compound; symmetry; case; observed; functional; remark; result
(0 1 0)-oriented TiTaSi4 surface; #38; 5.3 Å film; -; DFT-PBEsol; -; work function 4.69 eV
(11-20)-oriented TiSiC2 surface; #160; 7.9 Å film; -; DFT-PBE; -; ionization energy 3.94 eV
IrPtSi2; P21/m; (010) surface, 5.3 Å film; -; DFT-PBEsol; -; work function 4.90 eV
FeAl (iron monoaluminide); #221; (1 1 0) surface, 8.0 Å film; -; PW91; -; "density of states within about 0.2 eV of the Fermi level 0.926 states/eV per atom; spin polarisation near the Fermi level -55.19 %; largest spin moment on one atom 1.909 μB"
GaAl4Sb5; #8; substitutional mercury on the aluminum site (site 1 of 2), 1 in 12; Al0.8Ga0.2Sb (alloy, F-43m): band gap 1.49 eV (300 K, cast ingot, p-type 8.6e17 to 2.8e18 cm-3, optical); r2SCAN+rVV10; -; "calculated widest gap near the Fermi level 1.085 eV; calculated gap between filled and empty levels 0.000 eV"
Ni (nickel); -; (1 1 1) surface, 22.3 Å film; Ni (Fm-3m): mean surface energy 1.94 J/m² (at melting point, in vacuum, zero creep); DFT-PBE; -; surface energy 1.90 J/m2
tr6-calcium disilicide; -; -; -; DFT-PBEsol; -; density of states within about 0.2 eV of the Fermi level 0.175 states/eV per atom
ScTaC2; #166; -; -; DFT-PBEsol; -; "lattice constant a 3.173 Å; lattice constant c 15.79 Å"
(0 1 0)-oriented Ge2BiSbTe5 surface; #8; 6.1 Å film; -; LAK; -; ionization energy 4.32 eV
K2Na2H4Se3S; #8; -; -; mBJ; -; mean electron effective mass 0.72 m_e
Sn3WO8; #71; -; -; PET-OMat-S (machine-learned potential); -; volume 12.6 Å³/atom
CrO3; Ama2; -; a = 5.743, b = 8.557, c = 4.789 Å (diffraction, on the paper's own axes); r2SCAN+D3(BJ); -; "lattice constant a 5.722 Å; lattice constant b 8.303 Å; lattice constant c 4.688 Å"
(1 0 0)-oriented Pb3SSe2 surface; #71; 4.3 Å film; -; DFT-PBEsol; -; "mean distance to the nearest neighbour 2.748 Å; distance between the film's outermost nuclei 1.998 Å; shortest distance between two atoms 2.691 Å"
kalsilite (KAlSiO4); #173; substitutional nitrogen on the oxygen site (2-fold site), 12.5% N; -; DFT-r2SCAN; -; "lattice constant a 5.157 Å; lattice constant c 8.960 Å; mean distance from the doped site to its 2 nearest neighbours 1.762 Å; change in volume per atom 2.256 %"
Co (cobalt); #227; (1 1 1) surface, 9.4 Å film; Co (phase not stated): mean surface energy 2.282 J/m² (high temperature, printed temperature unit doubtful); MEAM (force field); -; surface energy 1.86 J/m2
(0 1 0)-oriented InGaAs2 surface; #8; 8.4 Å film; -; PET-OMat-S (machine-learned potential); -; surface energy 0.47 J/m2
(1 0 0)-oriented InGaAl2N4 surface; #82; 9.1 Å film; -; PET-OMat-S (machine-learned potential); -; surface energy 2.39 J/m2
beta-Si3N4; P63/m; neutral O interstitial, 28-atom cell; undoped Si3N4 (cubic spinel, Fd-3m): band gap 4.8 eV (powder, soft X-ray absorption and emission spectroscopy); GFN1-xTB (tight binding); -; "calculated widest gap near the Fermi level 4.650 eV; calculated gap between filled and empty levels 4.650 eV"
InBP2; P-4m2; Zn substituting for In, 1 in 8; -; DFT-PBE; doubtful; lattice constant c 5.600 Å
Hf2Nb3WN6; #156; -; -; DFT-PBEsol; doubtful: it includes the strain energy of another functional's geometry; formation energy -1.34 eV/atom
hexagonal sodium phosphide; -; substitutional germanium on the phosphorus site, 1 in 6; -; DFT-r2SCAN; -; substitution energy 2.05 eV
Ga5AlN6; #156; -; -; DFT-PBE; -; "calculated widest gap near the Fermi level 2.277 eV; calculated gap between filled and empty levels 2.277 eV"
In3GaP4; #38; substitutional tin on the gallium site, under -0.75% of biaxial strain in the (001) plane, 1 in 4; In0.75Ga0.25P (P63mc): band gap 1.6 eV (nanostructure, 10 K, photoluminescence assigned to band-to-band emission); rSCAN; -; "calculated widest gap near the Fermi level 0.766 eV; calculated gap between filled and empty levels 0.000 eV"
NiPdPt2Co4O8; #12; -; -; MACE-MPA-0 (machine-learned potential); -; bulk modulus 174 GPa